Crystal, Symmetry, Case, measured, Theory, Cell volume per atom [Å³/atom]
Zn₇S₃Se₄, Imm2, (001)-plane biaxial strain: -1%, -, MACE-MPA-0+D3(BJ) (machine-learned potential), 21
VTi₃C₂P₂, P3̄m1, uniaxial strain ε = +3.6% along [0001], -, r2SCAN, 12
Ga₆Sr₄O₁₂S, I4̄3m, -, -, r2SCAN, 19
NbTi₃C₂N₂, R3̄m, external pressure of 3 GPa, -, SOGGA, 10
GaInB₅Sb₇, R3m, -, -, PBEsol, 21
BiIn₂Cu₃, Amm2, -, -, r2SCAN, 20
Cd₂As₃I, C2/c, (010)-plane biaxial strain: -1%, unstrained Cd2As3I (C2/c): volume = 26.35 Å³/atom (diffraction), PET-OMAD-S+D3(BJ) (machine-learned potential), 25
Co₃ReHf₂, P6₃/mmc, -, -, PBEsol, 14
W₅Ti₄, I4/mmm, uniaxial strain ε = +1.2% along [100], -, PBEsol, 16
Zn₄RuLu, F4̄3m, -, -, rMS-RPBEl, 15
Na5BiO5, C2/m, -, -, PBEsol, 14
Ce₂NOCl, P3m1, P3m1 atomic arrangement with 50% mixed pairs, -, PBEsol, 19
Au2GaGe2, Cmc21, -, -, HSE06, 21
Sc2Mn2Ga2C, C2/m, -1.6% biaxial strain in the (001) plane, -, MACE-MPA-0 (machine-learned potential), 14
Rb4NaAgLi2Te4, I-42m, -, -, TPSSh, 34
In₂B₂Al₃As₇, R3m, -, -, GFN1-xTB (tight binding), 20
VKCs₂Br₆, Fm3̄m, without spin polarization, -, WC, 35
SnTaSe₂, P6₃/mmc, -, -, AM05, 23
PbCd₂O₄, Pbam, -, -, optPBE-vdW, 14
Cu₂IrCoHf₂Sc₂, P4̄m2, (100)-plane biaxial strain: +3%, -, r2SCAN, 17
Ga₂In₂SeTe₃, R3m, (0001)-plane biaxial strain: -1.2%, -, PBEsol, 25
Zn₃Cd₃SSe₅, Cm, -, -, MACE-MPA-0 (machine-learned potential), 26
PdPtFe₆, Fm3̄m, uniaxial strain ε = +1.5% along [001], -, mBEEF, 13
Ga₃Pt₅, Pbam, uniaxial strain ε = -3% along [001], unstrained Ga3Pt5 (Cmmm): volume = 14.74 Å³/atom (diffraction), HSE06, 15